Computed values

At the HSEsol level, Mg4 O8 Sn1 Zr1 in F-43m, cubic shows a theoretical band gap of 4.22 eV.
At the PBE+D3(BJ) level, 4H-SnS2 shows a theoretical band gap of 1.08 eV. In the lab, it shows a band gap of 2.22 eV (4-layer polytype, optical absorption).
At the PBEsol+D3(BJ) level, rutile GeO2 in P4_2/mnm, tetragonal (at 9 GPa) shows a lowest optical phonon at the zone centre (negative if imaginary) of 112.2 cm⁻¹.
At the PBE+D3(BJ) level, Be2 Cd2 Hg1 Se5 in P3m1, trigonal (remark: doubtful: it includes the strain energy of another functional's geometry) shows a formation energy of -0.43 eV per atom.
At the PET-OMAD-S (machine-learned potential) level, Ge7 Sn1 in P-43m, cubic shows a Vickers hardness (empirical estimate) of 5.094 GPa, a longitudinal speed of sound in a polycrystal of 4.400 km/s, a transverse speed of sound in a polycrystal of 2.505 km/s and an elastic Debye temperature of 286.6 K.
According to GGA-PBEsol, Hf2 S7 Se1 Sn2 in Cm, monoclinic (+2% uniaxial strain along [001]) has a volume of 23.4 Å³ per atom.
According to PBE+D3(BJ), Al2 As1 P1 in R3m, rhombohedral has a hole mass (harmonic mean over directions) of 0.287 m_e.
According to PBE+D3(BJ), Br2 Mg1 in R-3m, rhombohedral (on the lattice of MgCl2) has an elastic constant C33 of 87.51 GPa, an elastic constant C44 of 19.53 GPa and a Poisson's ratio (Hill average) of 0.304.
According to PBE+D3(BJ), Mo2 S1 Se3 in P3m1, trigonal (+1.5% biaxial strain in the (0001) plane, other dimensions held) (remark: without LO-TO splitting) has a highest zone-center phonon of 425 cm⁻¹.
According to B3LYP, BaTiO2S in P4/mmm has a theoretical smallest direct gap of 2.117 eV.
According to LDA, antifluorite K2Se has a volume of 34.7 Å³ per atom. In experiments on it, the volume is 37.69 Å³/atom (diffraction).
At the GGA-PBE level, a freestanding sheet of Hf1 S1 Se1 shows a hole mass (harmonic mean over directions) of 0.210 m_e.
At the HSE level, Al2 Ga1 N4 Sc1 in Pm, monoclinic (+3% biaxial strain in the (010) plane) shows a theoretical smallest direct gap of 4.217 eV.
According to r²SCAN, Ba1 O6 Pb1 Zr2 in Pmm2, orthorhombic (+3% biaxial strain in the (100) plane) (remark: doubtful) has a hole mass (harmonic mean over directions) of 1.647 m_e.
According to PW91, Cd1 Hg3 Se1 Te3 in P4/mmm, tetragonal has a volume of 27.6 Å³ per atom.
At the HSE06@PBE level, Ag1 Li2 Sb1 in Cmcm, orthorhombic (+1.6% biaxial strain in the (001) plane) shows a theoretical band gap of 0.66 eV.
At the GGA-PBE level, Au4 In3 Sn1 in Pmm2, orthorhombic (-1.5% biaxial strain in the (010) plane) (remark: doubtful: the k-mesh, or the interpolation on it, may be too coarse) shows a density of states within about 0.2 eV of the Fermi level of 0.333 states/eV per atom.
According to PET-OMAD-S (machine-learned potential), half-Heusler YNiBi in F-43m, cubic (+1.5% biaxial strain in the (001) plane) has an energy relative to the unstrained cell of 5.857 meV/atom and a mean in-plane stress, positive in tension of 2.780 GPa.
At the GGA-PBE level, Ge1 O4 Sn1 in Cmmm, orthorhombic (-1.5% biaxial strain in the (010) plane) shows an electron effective mass of 0.19 electron masses.
According to PBE+D3(BJ), Ga1 Te1 in P6_3mc, hexagonal has a density of 5.483 g/cm³, a mean distance to the nearest neighbour of 2.563 Å, a lattice constant a of 4.078 Å, a lattice constant c of 33.19 Å and a mean distance from the Te site to its 3 nearest neighbours of 2.680 Å. As measured, Ga1 Te1 (monoclinic, C2/m) has a density of 5.44 g/cm³.
According to GGA-PBE, a freestanding sheet of Bi1 Ge1 Sb1 Te4 (+2% uniaxial strain in its plane, at right angles to a shortest lattice vector) has a lattice constant a of 4.307 Å, a lattice constant b of 7.655 Å, a mean distance to the nearest neighbour of 3.014 Å, a height between the outermost atoms of 10.91 Å, a shortest distance from Te to its first shell of neighbours of 2.984 Å and a longest distance from Te to its first shell of neighbours of 3.266 Å.
At the GGA-PBEsol level, Ga1 N2 Y1 in P3m1, trigonal shows a formation energy of -0.91 eV per atom.
At the MACE-MPA-0 (machine-learned potential) level, Co1 Ni2 Si6 in Immm, orthorhombic (at 2.5 GPa) shows a volume of 13.1 Å³ per atom.
At the r²SCAN level, CdZn7S8 in P3m1 (+3.6% shear strain between [0001] and [1-100]) shows a lowest optical phonon at the zone centre (negative if imaginary) of 28.61 cm⁻¹, a mean electronic relative permittivity of 5.463 and a long-wavelength refractive index (mean over directions) of 2.337.
At the GGA-PBE level, Au2 Cd1 Li1 Pt4 in Pmmm, orthorhombic (remark: without LO-TO splitting) shows a highest zone-center phonon of 379 cm⁻¹.
At the optB86b-vdW level, Ir3 La7 in P6_3mc, hexagonal shows a density of states within about 0.4 eV of the Fermi level of 1.109 states/eV per atom.
According to rVV10, Sn4Ge4Se7Te in Pm (+3% uniaxial strain along [100], other dimensions held) has a theoretical smallest direct gap of 0.829 eV.
At the GGA-PBE level, Ge1 Hf2 Si3 V2 in Pm, monoclinic shows a formation energy of -0.48 eV per atom.
According to r²SCAN, Al2 C2 Nb3 Zr1 in P3m1, trigonal (at 1.5 GPa) has a density of states within about 0.2 eV of the Fermi level of 0.368 states/eV per atom.
At the PET-OMat-S (machine-learned potential) level, Nb1 O8 Ta2 Ti1 in Cmm2, orthorhombic shows a bulk modulus of 230 GPa.
At the r²SCAN+rVV10 level, tetragonal LaOBiS2 (+0.75% uniaxial strain along [110]) shows a volume of 22.8 Å³ per atom.
At the PET-MAD-S 1.6 (machine-learned potential) level, Al3As2Sb in I-4m2 (remark: without LO-TO splitting) shows a highest zone-center phonon of 369 cm⁻¹.